First-principles data

Hf5NbN6 [C2/m], (10-1) surface by DFT (PBEsol) => work function 2.43 eV
Sc2BiTe [Pbcm, orthorhombic], (100) slab by DFT (PBEsol) => work function 3.49 eV
Ho2SnTe [I41/amd], (001) surface by DFT (r2SCAN) => work function 3.96 eV
Nb2PtTe6 [C2/m, monoclinic], (40-3) slab by r2SCAN+rVV10 => work function 4.91 eV
Mg2RhSi2 [C2/m, monoclinic], (20-1) slab by DFT (r2SCAN) => work function 3.44 eV
Ti6GaC [R-3, rhombohedral], (3-2-12) slab by DFT (r2SCAN) => work function 3.72 eV
hexagonal close-packed Ti, (20-21) slab by r2SCAN+rVV10 => work function 3.99 eV [experiment: Ti (P63/mmc): work function = 4.33 eV]
Ru2WSi [P4/mmm, tetragonal], (102) slab by DFT (r2SCAN) => work function 5.03 eV
AgCdSb [F-43m, cubic], (210) slab by r2SCAN+rVV10 => work function 4.51 eV
Ba2IrO4 [I4/mmm, tetragonal], (001) slab by DFT (PBEsol) => work function 1.97 eV
Zr3O [R32, rhombohedral], (10-10) slab by DFT (LDA) => work function 3.36 eV
Hg [Pm-3m, cubic], (100) slab by DFT (r2SCAN) => work function 4.13 eV [experiment: Hg (solid, R-3m): work function = 4.49 eV]
L12 AgAu3 [Pm-3m], (111) surface by DFT (r2SCAN) => work function 4.93 eV
Nb2NiP [P21/m], (100) surface, no spin by DFT (r2SCAN) => work function 4.43 eV
Pt3Si [C2/m], (110) surface by DFT (r2SCAN) => work function 5.42 eV
SrMg2Pd [Cmcm, orthorhombic], (010) slab by DFT (r2SCAN) => work function 2.48 eV
SrTi2Nb2O6 [P4/mmm, tetragonal], (110) slab by DFT (r2SCAN) => work function 3.24 eV
CaHfIr2 [Fm-3m, cubic], (331) slab by DFT (r2SCAN) => work function 3.39 eV
Ag3Sn4Se8 [C2/m], (100) surface by r2SCAN+rVV10 => work function 4.90 eV
Fe4CoSi [P4/mmm], (102) surface by DFT (r2SCAN) => work function 4.41 eV
Sc2Zn2In [P4/mbm, tetragonal], (210) slab by DFT (r2SCAN) => work function 4.29 eV
PbGaO2 [R-3m, rhombohedral], (01-18) slab by DFT (r2SCAN) => work function 3.49 eV
La2IrCu3 [R-3m, rhombohedral], (01-15) slab by DFT (r2SCAN) => work function 2.94 eV
Ta2V3Mn [R-3m, rhombohedral], (01-15) slab, non-spin-polarized by DFT (PBEsol) => work function 4.13 eV
Ti3Ga2N [P4_132, cubic], (110) slab by DFT (r2SCAN) => work function 4.04 eV
Hf2N [P-3m1], (0001) surface by r2SCAN+rVV10 => work function 4.79 eV
CaAg2Au [I4/mmm, tetragonal], (105) slab by DFT (r2SCAN) => work function 3.35 eV
MnFe6Co5 [Cmmm], (100) surface by DFT (r2SCAN) => work function 4.80 eV
TiNiSb [F-43m], (100) surface by r2SCAN+rVV10 => work function 4.08 eV
L10 FePt [P4/mmm], (102) surface by DFT (r2SCAN) => work function 4.22 eV
BaCu2Zn3 [P6/mmm, hexagonal], (30-31) slab by r2SCAN+rVV10 => work function 3.04 eV
Sc4BiS2 [Cmcm, orthorhombic], (110) slab by r2SCAN+rVV10 => work function 3.54 eV